Simulation summary

1. cubic BN (F$\bar{4}$3m), (110) slab, 6.4 Å film: PBE0@PBE ionization potential (IP) 7.92 eV
2. α-PbO2-type O$_2$Sn, (001) slab, 10.5 Å film: DFT (PBEsol) ionization potential (IP) 7.32 eV; vs observed: O2Sn (P42/mnm): ionisation energy = 7.9 eV (valence band maximum relative to vacuum)
3. rhombohedral GeSe, (11$\bar{2}$0) slab, 11.7 Å film: DFT (PBEsol) ionization potential (IP) 4.83 eV; vs observed: GeSe (orthorhombic (GeS-type, Pnma)): ionisation energy = 5.47 eV (photoemission)
4. monoclinic Ba$_2$LaO$_6$Ta (C2/m), (010) slab, 9.2 Å film: DFT (PBE) ionization potential (IP) 5.02 eV
5. trigonal Cd$_2$IP (P3m1), (11$\bar{2}$0) slab, 10.9 Å film: DFT (PBEsol) ionization potential (IP) 5.00 eV
6. orthorhombic O$_4$PbSn$_3$ (Amm2), 2D slab, 2 layers: PBE+D3(BJ) (remark: doubtful) ionization potential (IP) 4.94 eV
7. MoSSe, 2D slab: DFT (PBEsol) ionization potential (IP) 5.62 eV
8. tetragonal Pb$_3$Se$_2$Te (I4/mmm), (110) slab, 6.2 Å film: DFT (PBE) ionization potential (IP) 4.26 eV
9. trigonal As$_2$CaZn$_2$ (P$\bar{3}$m1), (10$\bar{1}$1) slab, 6.4 Å film: DFT (PBE) ionization potential (IP) 4.74 eV
10. Se$_4$TiZr, 2D slab: r2SCAN meta-GGA ionization potential (IP) 5.55 eV
11. YAlO3 (R-3c), (11-20) surface, 5.3 Å film: r2SCAN meta-GGA ionization potential (IP) 6.57 eV
12. cubic BiNa$_3$, (110) slab, 16.1 Å film: r2SCAN meta-GGA ionization potential (IP) 3.37 eV
13. anatase HfO$_2$, (001) slab, 5.2 Å film: DFT (PBEsol) ionization potential (IP) 5.92 eV
14. monoclinic BS$_3$Tl (P2$_1$/c), (010) slab, 5.9 Å film: r2SCAN meta-GGA ionization potential (IP) 4.91 eV
15. tetragonal PbS$_2$Sn (P4/mmm), (110) slab, 5.9 Å film: DFT-LDA ionization potential (IP) 4.58 eV
16. monoclinic HfO$_4$Zr (P2$_1$), (100) slab, 10.1 Å film: DFT (PBE) ionization potential (IP) 7.32 eV
17. Se$_2$Te$_2$TiZr, 2D slab: r2SCAN meta-GGA (remark: doubtful) ionization potential (IP) 5.06 eV
18. SeZn, slab model of the (11$\bar{2}$0) surface, about 8 Å thick, with S for the outermost Se: HSE06 hybrid DFT ionization potential (IP) 6.68 eV
19. rhombohedral MgPbSeTe (R3m), (11$\bar{2}$0) slab, 8.5 Å film: DFT (PBE) ionization potential (IP) 5.08 eV
20. MgCoO2 (Pmn21), (100) surface, 9.8 Å film: r2SCAN meta-GGA (remark: not the ground state) ionization potential (IP) 4.17 eV
21. 3C-SiC (F-43m), (110) surface, 4.6 Å film, hydrogen-capped: HSE06@PBE ionization potential (IP) 5.86 eV
22. monoclinic In$_2$O$_3$ (C2/c), (001) slab, 5.3 Å film: DFT (PBEsol) ionization potential (IP) 6.75 eV; vs observed: In2O3 (Ia-3): ionisation energy = 8.15 eV
23. LiMgN, (101) film, about 12 Å thick, with Cu for the outermost Li: DFT (PBEsol) ionization potential (IP) 3.49 eV
24. As$_2$S$_3$, neutral S vacancy (site 1 of 6) in a sheet, 20-atom cell: vdW-DF-cx ionization potential (IP) 5.56 eV